At the r2SCAN level, Pb_Au in rhombohedral potassium gold arsenide K3Au3As2 (space group R-3m, No. 166) (1 out of 12) shows an a of 6.157 Å, a length of lattice vector c of 20.81 Å, a mean distance between the dopant and its 2 nearest neighbours of 2.996 Å and a volumetric strain based on volume per atom of 1.725 %.
At the r2SCAN level, Li substituting for Pd (next to 11 Ag and 1 Pd) in Pd3Ag13 (space group Amm2) (1 in 6) shows an a of 8.189 Å, a lattice parameter b of 7.961 Å, a length of lattice vector c of 8.216 Å, a mean distance between the dopant and its 12 nearest neighbours of 2.861 Å and a volumetric strain based on volume per atom of -0.070 %.
At the r2SCAN level, CuPtF6 (space group R-3) shows an a of 4.943 Å and a length of lattice vector c of 13.75 Å.
According to r2SCAN, Hf_Zr in tetragonal zirconium tantalum vanadium germanide ZrTaV2Ge2 (space group P4mm, No. 99) (1 out of 4) has an a of 3.639 Å, a length of lattice vector c of 7.198 Å, a mean distance between the dopant and its 5 nearest neighbours of 2.704 Å and a volumetric strain based on volume per atom of -0.329 %.
At the PBEsol level, Gd_Y in hexagonal yttrium tantalum nitride YTaN2 (space group P6_3/mmc, No. 194) (1 out of 8) shows an a of 3.154 Å, a length of lattice vector c of 11.01 Å, a mean distance between the dopant and its 6 nearest neighbours of 2.362 Å and a volumetric strain based on volume per atom of 0.258 %.
According to r2SCAN, orthorhombic palladium boride Pd3B (space group Pnma, No. 62) has an a of 5.484 Å, a lattice parameter b of 7.626 Å and a length of lattice vector c of 4.862 Å. As measured, it has a = 5.46, b = 7.56, c = 4.842 Å (diffraction, on the paper's own axes).
At the r2SCAN level, Se_Te in cubic silver vanadium telluride Ag3VTe4 (space group P-43m, No. 215) (1 out of 16) shows an a of 6.392 Å, a mean distance between the dopant and its 4 nearest neighbours of 2.546 Å and a volumetric strain based on volume per atom of -0.761 %.
According to r2SCAN, tetragonal Al7P2As5 (space group I-4m2, No. 119) has an a of 3.974 Å and a length of lattice vector c of 39.33 Å.
According to PBEsol, Cl_F in cubic Rb2TiF6 (1 out of 24) has an a of 8.686 Å, an average distance from the dopant atom to the nearest neighboring atom of 2.380 Å and a volumetric strain based on volume per atom of 3.244 %.
According to HSE06+D3, Pt_S in beta-SO3 (with 12.5% platinum) has an a of 6.478 Å, a lattice parameter b of 4.154 Å, a length of lattice vector c of 8.973 Å, a mean distance between the dopant and its 2 nearest neighbours of 1.735 Å and a volumetric strain based on volume per atom of 5.369 %.
According to PBEsol, tetragonal Pt2PdNi6 intermetallic (space group P4_2/mnm, No. 136) has an a of 7.662 Å, a length of lattice vector c of 3.682 Å, a ρ_calc of 13.04 g/cm3, a nearest-neighbor distance averaged over all atoms of 2.481 Å and a shortest nearest-neighbor distance of 2.426 Å.
According to HSE06, Cs2PdTeO6 (space group P-3m1) has an a of 6.518 Å, a length of lattice vector c of 5.316 Å, a ρ_calc of 5.058 g/cm3, a nearest-neighbor distance averaged over all atoms of 2.216 Å and a shortest nearest-neighbor distance of 1.936 Å.